Calculations on a neutral H interstitial in ZnSe (P6422) (24-atom cell) with DFT (PBE) yield a theoretical largest energy gap near the Fermi level of 0.550 eV and a theoretical highest occupied to lowest unoccupied eigenvalue gap of 0.000 eV. Measurements on undoped ZnSe (F-43m) find a band gap of 2.58 eV (298 K).
With DFT (PBEsol), we obtain for tetragonal NbRb3O8 (#121) a theoretical largest energy gap near the Fermi level of 2.768 eV and a theoretical highest occupied to lowest unoccupied eigenvalue gap of 2.768 eV.
Calculations on a neutral V(La) center in orthorhombic ZnLaCsTe3 (#63) (simulation box of 36 atoms) with DFT (PBE) (remark: doubtful: the moment doesn't fit the electron count, so bands are partly filled on this k-mesh) yield a theoretical largest energy gap near the Fermi level of 1.153 eV and a theoretical highest occupied to lowest unoccupied eigenvalue gap of 0.000 eV. Experiment gives undoped ZnLaCsTe3 (orthorhombic, Cmcm) a band gap of 2.12 eV (approximate).
With HSE03, we obtain for TiSiC2 (R3m) a theoretical largest energy gap near the Fermi level of 1.918 eV and a theoretical highest occupied to lowest unoccupied eigenvalue gap of 1.918 eV.
Calculations on Hf substituting for Sn in SnMoS4 (P-6m2) (under -2% of biaxial strain in the (0001) plane, 1 in 4) with PBE0 yield a theoretical largest energy gap near the Fermi level of 1.459 eV and a theoretical highest occupied to lowest unoccupied eigenvalue gap of 1.459 eV.
Calculations on NaCdP (P63mc) with r2SCANh yield a theoretical largest energy gap near the Fermi level of 1.009 eV and a theoretical highest occupied to lowest unoccupied eigenvalue gap of 1.009 eV.
With HSE06@PBE, we obtain for Hf3ZrO8 (P1) a theoretical largest energy gap near the Fermi level of 5.809 eV and a theoretical highest occupied to lowest unoccupied eigenvalue gap of 5.809 eV.
Calculations on rhombohedral GaAl3O6 (#146) with HSE06 hybrid DFT yield a theoretical largest energy gap near the Fermi level of 6.728 eV and a theoretical highest occupied to lowest unoccupied eigenvalue gap of 6.728 eV. In the lab, GaAl3O6 (alloy, R-3c) shows a band gap of 7.88 eV (film, XPS energy-loss onset).
Calculations on a neutral Mo(W) center (next to 6 Se) in trigonal Mo2W2Se5Te3 (#156) (simulation box of 36 atoms) with HSE06@PBE yield a theoretical largest energy gap near the Fermi level of 0.729 eV and a theoretical highest occupied to lowest unoccupied eigenvalue gap of 0.729 eV.
With r2SCAN+D3(BJ), we obtain for trigonal Se (#152) a theoretical largest energy gap near the Fermi level of 0.678 eV and a theoretical highest occupied to lowest unoccupied eigenvalue gap of 0.678 eV. Measurements on Se (P3121) find a band gap of 1.86 eV.
With DFT (PBEsol), we obtain for a P(N) center (site 2 of 2) in monoclinic Al5ScN6 (#12) (substituted fraction x = 1/18) a theoretical largest energy gap near the Fermi level of 2.101 eV and a theoretical highest occupied to lowest unoccupied eigenvalue gap of 2.101 eV.
Calculations on an O(N) center (site 1 of 8) in monoclinic Ge3Si3N8 (#9) (substituted fraction x = 1/16) with r2SCAN meta-GGA yield a theoretical largest energy gap near the Fermi level of 2.572 eV and a theoretical highest occupied to lowest unoccupied eigenvalue gap of 0.000 eV.
Calculations on an Au(Zn) center (site 1 of 2) in 4H-ZnS (25% Au substitution) with revPBE yield a theoretical largest energy gap near the Fermi level of 0.638 eV and a theoretical highest occupied to lowest unoccupied eigenvalue gap of 0.000 eV. Measurements on undoped ZnS (4H, P63mc) find a band gap of 3.85 eV.
With DFT (PBE), we obtain for a neutral Y(In) center in trigonal InScYN3 (#156) (simulation box of 24 atoms) a theoretical largest energy gap near the Fermi level of 0.977 eV and a theoretical highest occupied to lowest unoccupied eigenvalue gap of 0.977 eV.
With HSE06@PBE, we obtain for a neutral P(Sb) center in monoclinic Al3PSb2 (#8) (simulation box of 30 atoms) a theoretical largest energy gap near the Fermi level of 1.609 eV and a theoretical highest occupied to lowest unoccupied eigenvalue gap of 1.609 eV.
Calculations on monoclinic Ga3In4P6As (#8) with r2SCAN meta-GGA yield a theoretical largest energy gap near the Fermi level of 1.208 eV and a theoretical highest occupied to lowest unoccupied eigenvalue gap of 1.208 eV.